Calculated properties

At the HSE06 level, orthorhombic Ga₄AlAs₂Sb₃ in #44 ((100)-plane biaxial strain: -1%) shows a lattice constant a of 4.238 Å, a lattice constant b of 20.82 Å, a lattice constant c of 5.894 Å, a density of 5.242 g/cm³, a mean distance to the nearest neighbour of 2.513 Å and a shortest distance from As to its first shell of neighbours of 2.447 Å.
At the PBEsol level, hexagonal VAlO₃ in #194 (↑↑ spin arrangement) shows a lattice constant a of 3.076 Å, a lattice constant c of 11.75 Å, a density of 4.344 g/cm³ and a mean distance to the nearest neighbour of 1.889 Å.
According to rev-vdW-DF2, trigonal Ge₃Se₂Te in #156 has a lattice constant a of 4.050 Å, a lattice constant c of 10.35 Å, a density of 5.686 g/cm³ and a mean distance to the nearest neighbour of 2.739 Å.
According to r2SCAN, orthorhombic CdTiO₃ in #62 has a lattice constant a of 5.439 Å, a lattice constant b of 7.641 Å, a lattice constant c of 5.322 Å, a density of 6.255 g/cm³ and a mean distance to the nearest neighbour of 2.028 Å. Experimentally, CdTiO3 (Pnma) has a = 5.422, b = 7.619, c = 5.307 Å (300 K, high-resolution neutron powder diffraction, on the paper's own axes) and a density of 6.32 g/cm³ (perovskite).
At the r2SCAN level, monoclinic TaNb₂Ru₈Co in #8 shows a lattice constant a of 9.428 Å, a lattice constant b of 5.450 Å, a lattice constant c of 6.667 Å, a density of 11.96 g/cm³, a mean distance to the nearest neighbour of 2.697 Å and a β of the conventional cell of 90.11 °.
At the HSE06 level, In2Al4As5Sb in P3m1 (at 4 GPa) shows a lattice constant a of 4.094 Å, a lattice constant c of 20.11 Å, a density of 4.744 g/cm³, a mean distance to the nearest neighbour of 2.464 Å, a shortest distance from Al to its first shell of neighbours of 2.406 Å and a longest distance from Al to its first shell of neighbours of 2.562 Å.
At the r2SCAN level, SrCuIn3 in I4mm shows a lattice constant a of 4.578 Å, a lattice constant c of 11.87 Å, a density of 6.619 g/cm³ and a mean distance to the nearest neighbour of 2.793 Å.
At the PBEsol level, tetragonal Ti₆VCrMn₈ in #139 shows a lattice constant a of 4.101 Å, a lattice constant c of 23.32 Å, a density of 7.025 g/cm³ and a mean distance to the nearest neighbour of 2.494 Å.
According to r2SCAN, orthorhombic Mg₃Pt₃Zn₂ in #71 ((001)-plane biaxial strain: +1.5%) has a lattice constant a of 3.688 Å, a lattice constant b of 4.120 Å, a lattice constant c of 16.18 Å, a density of 10.66 g/cm³, a mean distance to the nearest neighbour of 2.688 Å and a shortest distance from Mg to its first shell of neighbours of 2.726 Å.
At the r2SCAN level, orthorhombic Sc₂IrCrO₈ in #65 shows a lattice constant a of 6.489 Å, a lattice constant b of 6.680 Å, a lattice constant c of 6.194 Å, a density of 5.717 g/cm³ and a mean distance to the nearest neighbour of 1.922 Å.
According to r2SCAN, hexagonal Mn₆BGe₂ in #189 (uniaxial strain ∥ [112̄0]: +0.5%) has a lattice constant a of 6.479 Å, a lattice constant c of 3.169 Å, a density of 6.985 g/cm³, a mean distance to the nearest neighbour of 2.382 Å, a shortest distance from B to its first shell of neighbours of 2.197 Å and a longest distance from B to its first shell of neighbours of 2.197 Å.
According to PBEsol, orthorhombic Co₂Pd₃Fe in #25 has a lattice constant a of 2.659 Å, a lattice constant b of 3.585 Å, a lattice constant c of 8.135 Å, a density of 10.55 g/cm³, a mean distance to the nearest neighbour of 2.540 Å and a shortest distance from Co to its first shell of neighbours of 2.503 Å.
At the r2SCAN level, orthorhombic Ni₆Cu₅Al in #71 (uniaxial strain ∥ [010]: +2%) shows a lattice constant a of 3.561 Å, a lattice constant b of 7.003 Å, a lattice constant c of 10.63 Å, a density of 8.731 g/cm³, a mean distance to the nearest neighbour of 2.480 Å and a shortest distance from Ni to its first shell of neighbours of 2.472 Å.
According to r²SCAN+rVV10, trigonal Hf₄SnS₆Se₄ in #156 (under 0.5 GPa) has a lattice constant a of 3.676 Å, a lattice constant c of 29.79 Å, a density of 6.386 g/cm³ and a mean distance to the nearest neighbour of 2.577 Å.
At the r2SCAN level, orthorhombic Nb₈Pd in #69 shows a lattice constant a of 4.631 Å, a lattice constant b of 9.913 Å, a lattice constant c of 13.82 Å, a density of 8.899 g/cm³ and a mean distance to the nearest neighbour of 2.814 Å.
At the HSE06 level, tetragonal ZrSnS₄ in #115 (uniaxial strain ∥ [001]: -2%) shows a lattice constant a of 7.402 Å, a lattice constant c of 10.29 Å, a density of 3.985 g/cm³, a mean distance to the nearest neighbour of 2.551 Å, a shortest distance from S to its first shell of neighbours of 2.536 Å and a longest distance from S to its first shell of neighbours of 2.602 Å.
At the r2SCAN level, orthorhombic Sr₂IrRhZn₄ in #38 shows a lattice constant a of 7.368 Å, a lattice constant b of 4.182 Å, a lattice constant c of 11.06 Å, a density of 7.131 g/cm³, a mean distance to the nearest neighbour of 2.682 Å and a shortest distance from Ir to its first shell of neighbours of 2.546 Å.
According to PBEsol, tetragonal MgRhCo₂C in #123 ((001)-plane biaxial strain: +2.25%) has a lattice constant a of 3.834 Å, a lattice constant c of 3.961 Å, a density of 7.333 g/cm³, a mean distance to the nearest neighbour of 2.088 Å, a shortest distance from C to its first shell of neighbours of 1.917 Å and a longest distance from C to its first shell of neighbours of 1.981 Å.
According to PBEsol, cubic UPdCu₄ in #216 has a lattice constant a of 6.932 Å, a density of 11.94 g/cm³ and a mean distance to the nearest neighbour of 2.581 Å.
According to HSE06, orthorhombic IrAsTe in #29 has a lattice constant a of 6.166 Å, a lattice constant b of 6.174 Å, a lattice constant c of 6.166 Å, a density of 11.17 g/cm³, a mean distance to the nearest neighbour of 2.522 Å and a shortest distance from Te to its first shell of neighbours of 2.596 Å. Experimentally, IrAsTe (pyrite type, Pa-3) has a density of 11.19 g/cm³ (298 K, X-ray density).
At the r2SCAN level, orthorhombic Ca₂YPt₂PdGa₃ in #38 (under 3 GPa) shows a lattice constant a of 3.882 Å, a lattice constant b of 12.40 Å, a lattice constant c of 7.153 Å, a density of 8.440 g/cm³, a mean distance to the nearest neighbour of 2.742 Å and a mean distance from the Y site to its 15 nearest neighbours of 3.238 Å.
At the r2SCAN level, orthorhombic TiNbAl₆ in #67 (under 2 GPa) shows a lattice constant a of 5.382 Å, a lattice constant b of 8.528 Å, a lattice constant c of 10.76 Å, a density of 4.069 g/cm³, a mean distance to the nearest neighbour of 2.681 Å and a shortest distance from Al to its first shell of neighbours of 2.667 Å.
At the r²SCAN+D3(BJ) level, 1T-SiTe₂ in #164 (uniaxial strain ∥ [112̄0]: +3%) shows a lattice constant a of 3.751 Å, a lattice constant c of 6.724 Å, a density of 5.606 g/cm³, a mean distance to the nearest neighbour of 2.698 Å, a shortest distance from Si to its first shell of neighbours of 2.698 Å and a longest distance from Si to its first shell of neighbours of 2.724 Å. Experiment gives unstrained SiTe2 (phase not stated) a density of 4.39 g/cm³.
According to r2SCAN, orthorhombic Pb₄GaTaO₈ in #65 has a lattice constant a of 5.573 Å, a lattice constant b of 12.96 Å, a lattice constant c of 5.568 Å, a density of 9.970 g/cm³, a mean distance to the nearest neighbour of 2.136 Å and a shortest distance from Pb to its first shell of neighbours of 2.418 Å.